MgNbVO2F8 [Cm], +3.6% uniaxial strain along [100] by MACE-MPA-0+D3(BJ) (machine-learned potential) (remark: without LO-TO splitting) => highest zone-center phonon frequency 1059 cm-1
GdPdSb [F-43m] by DFT (PBEsol) (remark: without LO-TO splitting) => highest zone-center phonon frequency 147 cm-1
Cu2MgSiO4 [C2/m] by r2SCAN meta-GGA (remark: without LO-TO splitting) => highest zone-center phonon frequency 790 cm-1
zinc-blende beryllium telluride, under uniaxial strain of -0.5% in the [001] direction by DFT (PBEsol) (remark: without LO-TO splitting) => highest zone-center phonon frequency 473 cm-1; vs experiment: BeTe (F-43m): highest zone-centre phonon = 461 cm⁻¹ (film, Raman scattering)